## zinc-blende cadmium selenide
MS2 results
computed minimum vertical band gap: 0.894 eV
expt.: band gap = 1.7 eV (zincblende, 300 K)

## ordered Ga<sub>0.5</sub>Al<sub>0.5</sub>P (P-4m2), at 1.5 GPa
PBEsol results
volume per atom: 20.0 Å^3/atom

## PtTe (R-3m), (0001) plane strained biaxially by -1.6%
rVV10 results
computed band gap E<sub>g</sub>: 0.00 eV
expt.: unstrained PtTe (R-3m): band gap = 0 eV (a metal, no gap)

## InCu<sub>5</sub> (C2/m), (001) plane strained biaxially by -1.5%
PBEsol results
N(E) within ~0.2 eV of E<sub>F</sub>: 0.312 states/eV per atom
E<sub>strain</sub>: 4.848 meV/atom
average in-plane stress (σ<sub>xx</sub> + σ<sub>yy</sub>)/2 (tensile > 0): -4.103 GPa

## Ag<sub>4</sub>Mg<sub>2</sub>Sr (I4/mmm)
LDA results
remark: doubtful
N(E) within ~0.2 eV of E<sub>F</sub>: 0.330 states/eV per atom

## SnPbSSe (P2/m), (010) plane strained biaxially by -0.8%
HSE06 results
E<sub>strain</sub>: 1.765 meV/atom
average in-plane stress (σ<sub>xx</sub> + σ<sub>yy</sub>)/2 (tensile > 0): -0.625 GPa

## SnWNbP (Imm2)
LDA results
volume per atom: 17.2 Å^3/atom

## ordered Mg<sub>0.5</sub>Hg<sub>0.5</sub>O (R-3m), at 12 GPa
MS0 results
volume per atom: 12.1 Å^3/atom

## Fe<sub>2</sub>LaC<sub>2</sub> (I4/mmm), (001) plane strained biaxially by +4.5%
HSE06 results
computed band gap E<sub>g</sub>: 0.00 eV

## AlBaNaH<sub>6</sub> (F-43m)
PET-OMAD-S+D3(BJ) (machine-learned potential) results
volume per atom: 11.6 Å^3/atom

## rock-salt niobium carbide (Fm-3m)
sX-LDA results
N(E) within ~0.2 eV of E<sub>F</sub>: 0.304 states/eV per atom
average v<sub>F</sub>: 9.716 10⁵ m/s

## AlGaNP (P222<sub>1</sub>)
HSE06 results
remark: doubtful
computed band gap E<sub>g</sub>: 0.28 eV

## SnCs<sub>2</sub>Cl<sub>2</sub>I<sub>2</sub> (I4/mmm)
HISS+SOC results
C<sub>13</sub>: 4.88 GPa
C<sub>33</sub>: 22.95 GPa
C<sub>44</sub>: 2.81 GPa
Poisson's ratio ν<sub>H</sub> in the Hill approximation: 0.306
polycrystalline longitudinal sound velocity: 2.420 km/s
polycrystalline transverse sound velocity: 1.279 km/s

## Pt<sub>2</sub>Sn<sub>3</sub>S<sub>8</sub>Se<sub>2</sub> (P3m1), ε_[11-20] = -1.5%, uniaxial
r2SCAN+D3(BJ) results
lowest zone-center optical phonon frequency (negative if imaginary): 13.77 cm-1

## D022 Ni<sub>3</sub>V
rVV10 results
N(E) within ~0.4 eV of E<sub>F</sub>: 0.838 states/eV per atom

## Ga<sub>2</sub>In<sub>5</sub>N<sub>5</sub>As<sub>2</sub> (R3m), at 3 GPa
HSE06 results
computed band gap E<sub>g</sub>: 0.00 eV

## Zr<sub>3</sub>Zn (P6<sub>3</sub>/mmc)
SG4 results
E<sub>form</sub>: -0.10 eV/atom

## ordered Mg<sub>0.75</sub>Cd<sub>0.25</sub>O (Cmmm)
WC results
effective mass of electrons: 0.28 m₀

## ordered In<sub>0.5</sub>Ga<sub>0.5</sub>P<sub>0.5</sub>Sb<sub>0.5</sub> (R3m), with the lattice vectors of InAlPSb
PBEsol results
lowest zone-center optical phonon frequency (negative if imaginary): 31.87 cm-1

## SnVTa (Imma)
r²SCAN results
N(E) within ~0.4 eV of E<sub>F</sub>: 0.722 states/eV per atom

## GaTa<sub>2</sub>C (R3m)
MACE-MPA-0 (machine-learned potential) results
lowest zone-center optical phonon frequency (negative if imaginary): 87.33 cm-1

## ordered TiGe<sub>0.25</sub>Si<sub>1.75</sub> (P4mm)
MS-PBEl results
N(E) within ~0.4 eV of E<sub>F</sub>: 0.722 states/eV per atom

## VPt3 (Pm-3m)
optB88-vdW results
net spin moment: 0.31 μB per atom
expt.: saturation moment per atom = 0.0253 μB (Cu3Au type, atomically ordered)

## MgPb<sub>3</sub>Se<sub>2</sub>Te<sub>2</sub> (R3m), (10-10) plane strained biaxially by -1%
HSE06 results
computed band gap E<sub>g</sub>: 0.91 eV

## LaMnGe (P4/nmm)
r²SCAN results
remark: doubtful: it relaxed to a cell whose proportions differ from the given one's by over 8%
E<sub>form</sub>: -0.64 eV/atom

## CdInMn (Pmmm), with the lattice vectors of MnInAl
r²SCAN results
N(E) within ~0.4 eV of E<sub>F</sub>: 0.490 states/eV per atom
max. Γ phonon freq. (computed cell): 282.5 cm-1
largest local magnetic moment (spin contribution): 3.571 μ_B

## Hf<sub>3</sub>S<sub>2</sub>Se<sub>3</sub>Te (Cm)
HSE06+D3(BJ) results
computed band gap E<sub>g</sub>: 0.59 eV

## ordered MgGe<sub>0.5</sub>Si<sub>0.5</sub>P<sub>2</sub> (I-4)
r²SCAN results
remark: doubtful
effective mass of electrons: 0.38 m₀

## InAu<sub>2</sub>Si<sub>3</sub> (P-4m2)
PBEsol results
E<sub>form</sub>: 0.11 eV/atom

## Ru<sub>2</sub>TaZr (P4/mmm)
PBEsol results
B<sub>0</sub>: 225 GPa

## ordered Mg<sub>0.25</sub>Zn<sub>0.75</sub>S<sub>0.5</sub>Te<sub>0.5</sub> (R3m)
HISS+SOC results
computed minimum vertical band gap: 1.472 eV

## SnMgBaSe<sub>4</sub> (P4/nbm), with the lattice vectors of BaMgTiSe<sub>4</sub>
RS-DDH results
computed band gap E<sub>g</sub>: 3.02 eV